Ni3PtFe4 (C2/m, no. 12), biaxial ε_∥ = -1%, (001) plane
functional: DFT (PBEsol)
electronic DOS in a window of about ±0.2 eV centered on the Fermi energy: 0.621 states/eV per atom
spin polarization near the Fermi level: -34.80 %
largest local spin magnetic moment μ_spin: 2.605 μB
strain energy: 3.741 meV atom⁻¹
half-trace of the in-plane stress tensor (compression negative): -5.098 GPa

lithium metaniobate (LiNbO3) (Amm2, no. 38)
functional: DFT (PBEsol)
computed E_g: 2.41 eV
lab value: LiNbO3 (R3c): optical gap = 3.81 eV (optical absorption)

Ba2HfZrP4 (P4mm)
functional: WC
remark: doubtful
electronic DOS in a window of about ±0.2 eV centered on the Fermi energy: 0.064 states/eV per atom

Nd2CoO4 (Fmmm)
functional: MACE-MPA-0 (machine-learned potential)
remark: not the ground state
V/N: 13.2 Å3/atom

zinc monoselenide (ZnSe) (P3m1, no. 156), keeping the ZnS lattice
functional: PBE0@PBE
computed lowest direct bandgap: 3.809 eV
lab value: unstrained ZnSe (cubic, F-43m): band gap = 2.6 eV

NiFeMn (Cm, no. 8)
functional: DFT (PBE)
computed E_g: 0.00 eV

BiSbSeTe2 (R3m, no. 160)
functional: PBE+D3(BJ)
V/N: 30.7 Å3/atom

SrBaF2Cl2 (Imma, no. 74), uniaxial strain ε = -1% along [010]
functional: PET-MAD-S 1.6 (machine-learned potential)
V/N: 21.7 Å3/atom

vanadium(IV) carbide (VC) (P-6m2, no. 187), biaxial ε_∥ = +1%, (0001) plane
functional: MACE-MPA-0 (machine-learned potential)
V/N: 9.6 Å3/atom
lab value: unstrained VC (Fm-3m): volume = 9.14 Å³/atom (diffraction)

VTi5O10 (Amm2, no. 38)
functional: r2SCAN meta-GGA
computed E_g: 0.00 eV

GaCrO3 (R32, no. 155), biaxial ε_∥ = +1.5%, (0001) plane
functional: DFT (PBEsol)
magnetic moment per atom: 0.00 μ_B/atom

SnAlCuMn (P4mm, no. 99)
functional: DFT (PBE)
magnetic moment per atom: 0.00 μ_B/atom

Cu2Li (P6/mmm, no. 191)
functional: DFT (PBEsol)
crystal density: 6.069 g/cm3
mean nearest-neighbor separation: 2.417 Å
lattice constant a: 4.179 Å
unit-cell parameter c: 2.425 Å
average distance from the Li site to its 12 nearest neighbors: 2.654 Å

Ba2CaTi3O9 (P4/mmm)
functional: DFT (PBE)
computed lowest direct bandgap: 2.038 eV

Mn21Lu2C6 (Fm-3m, no. 225)
functional: DFT (PBE)
lattice constant a: 10.62 Å

SnHfPb2O6 (I4/m, no. 87), biaxial ε_∥ = -0.8%, (100) plane
functional: SevenNet-l3i5 (machine-learned potential)
V/N: 14.0 Å3/atom